r2SCAN run on GaIrSc2 [Fm-3m, No. 225] finished: crystallographic density Dx = 8.286 g/cm³, mean nearest-neighbour distance = 2.840 Å, cell length a = 6.558 Å, Ga-site bond length averaged over the 8 nearest neighbours = 2.840 Å
PET-OMat-S (machine-learned potential) run on Mg4LaCa [Immm, No. 71] finished: Hill shear modulus = 13.82 GPa, Young's modulus (Voigt–Reuss–Hill average) = 35.41 GPa, νH = 0.281, longitudinal wave velocity of the polycrystalline aggregate = 4.157 km/s, transverse sound velocity vt of the polycrystalline aggregate = 2.293 km/s, Debye temperature derived from elastic moduli = 247.4 K
r2SCAN run on zinc blende BP, -0.8% [001] uniaxial strain finished: E_strained − E_unstrained = 0.785 meV/atom, uniaxial normal stress (compression negative) = -2.691 GPa
TASK run on Al3InN4 [P3m1, No. 156], +1.6% isotropic strain within the (0001) plane finished: calculated Eg (direct) = 2.502 eV
LDA run on MoV2O8 [Cmm2, No. 35], +1% [001] uniaxial strain finished: calculated bandgap = 0.84 eV
PET-OMat-S (machine-learned potential) run on GaAuYCd [F-43m, No. 216] finished: heat of formation = -0.53 eV atom⁻¹
MACE-MPA-0+D3(BJ) (machine-learned potential) run on GaAl3Y4O12 [P-1, No. 2] finished: heat of formation = -3.42 eV atom⁻¹
HSE06 run on InAl3AsSb3 [Cm], at 3 GPa finished: lowest q = 0 optical phonon frequency ν_opt (minus sign if imaginary) = 38.41 cm^-1
r2SCAN+SOC run on WV4 [R-3m, No. 166] finished: volume = 13.8 Å3/atom
LAK run on CdBaO2 [P3_121, No. 152] finished: calculated Eg (direct) = 2.203 eV
MS-B86bl run on alpha-TeO2 [P4_12_12, No. 92] finished: heat of formation = -0.90 eV atom⁻¹; vs measured: formation enthalpy -77.58 kcal/mol (291 K)
HSE06 run on SnInNaO4 [I-4, No. 82] finished: calculated Eg (direct) = 3.497 eV
MACE-MPA-0 (machine-learned potential) run on GaZnCoAg [F-43m, No. 216] finished: bulk modulus K = 115 GPa
r2SCAN run on TiAuAgCs2S4 [C222, No. 21], at p = 2 GPa finished: volume = 26.2 Å3/atom
HSE06 run on B2 GaCo [Pm-3m, No. 221] finished: heat of formation = -0.07 eV atom⁻¹; vs measured: formation enthalpy -71 kJ/mol (B2)
PBEsol run on MgPbF6 [Fm-3m] finished: static εr = 5.7
LDA run on SnAlAg [F-43m, No. 216] finished: heat of formation = 0.00 eV atom⁻¹
r2SCAN+rVV10 run on AlMnF5 [Immm, No. 71], +0.8% isotropic strain within the (100) plane finished: maximum local spin moment = 4.376 μB, E_strained − E_unstrained = 1.173 meV/atom, mean in-plane stress (negative in compression) = 1.915 GPa; vs measured: unstrained AlMnF5 (phase not stated): ordered moment 4.05 μB (for Mn, 1.2 K)
MACE-MPA-0 (machine-learned potential) run on NaKCsAs [P-3m1, No. 164], lattice fixed to that of CsKNaP finished: lowest q = 0 optical phonon frequency ν_opt (minus sign if imaginary) = 31.39 cm^-1
r2SCAN run on GaSnAgF6 [P312, No. 149] (remark: doubtful) finished: hole conductivity effective mass (directional harmonic mean) = 3.307 m0
LDA run on InMgTlI2Br4 [C2, No. 5] finished: electron effective mass m* = 0.66 m0
r2SCAN run on zinc blende SiGe, -1.2% isotropic strain within the (110) plane (remark: without LO-TO splitting) finished: highest optical phonon frequency at Γ = 427 cm^-1; vs measured: Si0.5Ge0.5 (diamond-type random alloy, Fd-3m): highest zone-centre phonon 490 cm⁻¹ (film, 300 K, Raman scattering)
EAM (force field) run on Ag4Ni [Fmmm] finished: volume = 16.1 Å3/atom
PBEsol run on Fr3Cs3H2Cl4 [C2/m] finished: electron effective mass m* = 0.46 m0
PBEsol run on Co2MnFe3 [Cmmm, No. 65] (remark: doubtful) finished: bulk modulus K = 202 GPa
HSE06 run on CuSr [R-3m, No. 166], -2% [0001] uniaxial strain finished: volume = 31.8 Å3/atom
r2SCAN run on CaMgBa2Se4 [P2/m, No. 10] finished: lowest q = 0 optical phonon frequency ν_opt (minus sign if imaginary) = 54.95 cm^-1, average high-frequency dielectric constant = 5.315, n_avg (long-wavelength limit, mean over directions) = 2.305
r2SCAN run on BaSeBr [Immm, No. 71] finished: static εr = 6.9
HSE06 run on AlInSe2 [Pnma, No. 62] finished: calculated Eg (direct) = 1.630 eV
r2SCAN run on Nb6WZn [I4/mmm] finished: 300 K lattice-scattering resistivity in the basal plane = 43.70 μΩ cm, ρph(300 K) along c = 67.42 μΩ cm, e-ph coupling constant = 1.124, electronic MFP λe (T = 300 K) = 1.952 nm
PET-OMat-S (machine-learned potential) run on SrMg3Si2 [Pn-3m] finished: Hill shear modulus = 18.64 GPa, Young's modulus (Voigt–Reuss–Hill average) = 49.14 GPa, Γ-point frequency of the computational cell's topmost phonon branch = 309.9 cm^-1, enthalpy of mixing ΔH_mix from the Fm-3m end members Mg2Si and Sr2Si = 147.6 meV/atom, νH = 0.318, longitudinal wave velocity of the polycrystalline aggregate = 5.487 km/s
r2SCAN run on Cd3ZnSr2Ge2Si2 [C2, No. 5] finished: crystallographic density Dx = 5.803 g/cm³, mean nearest-neighbour distance = 2.718 Å, cell length a = 6.414 Å, b = 10.84 Å, cell parameter along the c axis = 6.416 Å, interaxial angle β in the conventional cell = 90.21 °